DFT results

[PET-OMat-S (machine-learned potential)] anhydrite (CaSO4), uniaxially strained by +1.6% along [100]: mean atomic volume = 13.4 Å^3/atom; vs measured: unstrained CaSO4 (Cmcm): volume = 12.73 Å³/atom (diffraction)
[MACE-MPA-0 (machine-learned potential)] tetragonal YNiHgSi2 (space group I-4m2): mean atomic volume = 17.7 Å^3/atom
[DFT-r2SCAN] rhombohedral InGaZnO4 (space group R3m), uniaxially strained by +1.5% along [1-100]: mean atomic volume = 11.7 Å^3/atom
[DFT-r2SCAN] monoclinic AlScGe2O7 (space group C2): mean atomic volume = 11.3 Å^3/atom
[DFT-r2SCAN] orthorhombic In4NAs3 (space group Pmm2): mean atomic volume = 24.6 Å^3/atom
[BEEF-vdW] tetragonal CuSc3As2Te2 (space group P-4m2): mean atomic volume = 30.3 Å^3/atom
[DFT-PBEsol] trigonal GaAlWO6 (space group P-31c): mean atomic volume = 9.9 Å^3/atom
[DFT-PBEsol] Zn2Ga2Sn2BiSb5 (space group C2): mean atomic volume = 30.8 Å^3/atom
[PET-MAD-S 1.6 (machine-learned potential)] BaSrMgB2S6 (space group Cm): mean atomic volume = 21.9 Å^3/atom
[DFT-r2SCAN] TiNbAgAl5 (space group P4/mmm): mean atomic volume = 16.2 Å^3/atom
[DFT (LDA)] rhombohedral CaZn3SeTe3 (space group R3m), pressure: 4 GPa: mean atomic volume = 26.9 Å^3/atom
[DFT-PBEsol] cubic TiRhAs (space group F-43m): mean atomic volume = 16.5 Å^3/atom; vs measured: TiRhAs (Pnma): volume = 14.88 Å³/atom (diffraction)
[HSE06+D3(BJ)] monoclinic Hf4S5Te3 (space group Pm), uniaxially strained by -0.8% along [100]: mean atomic volume = 24.1 Å^3/atom
[TM] monoclinic ZrSnO4 (space group P2_1/c): mean atomic volume = 12.7 Å^3/atom
[DFT-PBEsol] ZrNiCuSi2 (space group I-4m2), +2.4% uniaxial strain along [100]: mean atomic volume = 13.8 Å^3/atom
[PET-OMat-S (machine-learned potential)] tetragonal InGeGaTe3 (space group I4mm): mean atomic volume = 28.8 Å^3/atom
[DFT-PBEsol] V2O (space group P-3m1): mean atomic volume = 10.2 Å^3/atom
[HSEsol] rhombohedral Ir2CuAl4 (space group R-3m): mean atomic volume = 14.3 Å^3/atom
[DFT-r2SCAN] orthorhombic BaAu2SnSe4 (space group I222): mean atomic volume = 29.8 Å^3/atom
[PET-OMat-S (machine-learned potential)] InAl4N5 (space group Imm2): mean atomic volume = 11.6 Å^3/atom
[PET-OMAD-S (machine-learned potential)] tetragonal BaMg4Ge3 (space group P4/mmm): mean atomic volume = 23.1 Å^3/atom
[DFT-r2SCAN] rhombohedral HfSiCSn (space group R3m): mean atomic volume = 18.8 Å^3/atom
[MACE-MPA-0 (machine-learned potential)] monoclinic K2HgBr3Cl (space group Cm): mean atomic volume = 35.2 Å^3/atom
[rMS-RPBEl] rhombohedral AgGaSe2 (space group R-3m): mean atomic volume = 20.5 Å^3/atom; vs measured: AgGaSe2 (I-42d): volume = 24.26 Å³/atom (diffraction)
[DFT-r2SCAN] tetragonal InBi (space group P4/nmm), +0.8% (001) biaxial strain (remark: doubtful: it relaxed to a cell whose proportions differ from the given one's by over 8%): mean atomic volume = 31.7 Å^3/atom; vs measured: unstrained InBi (P4/nmm): volume = 29.88 Å³/atom (diffraction)
[DFT (LDA)] rhombohedral Cu2STe (space group R3m): mean atomic volume = 19.5 Å^3/atom
[DFT-r2SCAN] orthorhombic Ta2NbCo6Ga3 (space group Immm): mean atomic volume = 12.9 Å^3/atom
[DFT-r2SCAN] Be4Se3S (space group Amm2): mean atomic volume = 17.2 Å^3/atom
[DFT-HSE06] Mo3Pb (space group Pm-3n): mean atomic volume = 16.8 Å^3/atom
[MS-PBEl] hexagonal Au3Ag2In (space group P-6m2): mean atomic volume = 18.0 Å^3/atom
[vdW-DF3-opt1] orthorhombic SrCu2O3 (space group Cmmm): mean atomic volume = 13.0 Å^3/atom
[DFT-PBEsol] monoclinic Mg2PbSnS4 (space group P2/m): mean atomic volume = 21.2 Å^3/atom